[r2SCAN meta-GGA] Sn5HgSe6 (space group C2/m), Ag-on-Sn substitution (site 1 of 3), 1-in-15 replacement: density of states within about 0.4 eV of the Fermi level = 0.265 states/eV per atom
[GAM] Mo2Si3C5 (space group Cm), neutral interstitial H atom, 30-atom supercell, referenced to the pure elements (remark: doubtful: it includes the strain energy of another functional's geometry): formation energy = 0.96 eV
[DFT (PBEsol)] CsRb3Sc4S8 (space group R3m): mean electronic relative permittivity = 5.903, long-wavelength refractive index (mean over directions) = 2.430
[HSE06 hybrid DFT] Co2V2O7 (cobalt pyrovanadate) (space group C2/m): volume = 12.1 Å³/atom; vs observed: Co2V2O7 (P21/c): volume = 11.71 Å³/atom (diffraction)
[MACE-MPA-0 (machine-learned potential)] La2Y4Sn3O2 (space group I4/mmm), (101) slab, 4.6 Å thick film: surface energy = 0.79 J/m2
[optB88-vdW] CaY2O4 (space group Fd-3m), Pb-on-Y substitution, 1-in-16 replacement: computed widest gap near the Fermi level = 2.588 eV, computed gap between filled and empty levels = 0.175 eV
[PET-MAD-S 1.6 (machine-learned potential)] In4GaP2As3 (space group C2): formation energy = -0.39 eV/atom
[r2SCAN+rVV10] Tl2HfSe3 (space group P21/m), sheet, 1 layer: cleavage energy = 0.50 J/m2
[HSE06 hybrid DFT] Fe2Pd5 (space group C2/c), (001) surface, 7.0 Å film: density of states within about 0.2 eV of the Fermi level = 0.310 states/eV per atom, spin polarisation near the Fermi level = -19.63 %
[HSE06 hybrid DFT] Cd3Zn2S2Te3 (space group Imm2), (100) slab, 6.4 Å thick film: computed smallest direct gap = 1.802 eV
[TM] PbSnSSe (space group P21/m), (010) slab, 6.3 Å thick film: electron affinity = 3.82 eV
[DFT (PBEsol)] Ga3AlPAs3 (space group Pc), Be substituting for Al, 1 in 4: substitution energy = 0.69 eV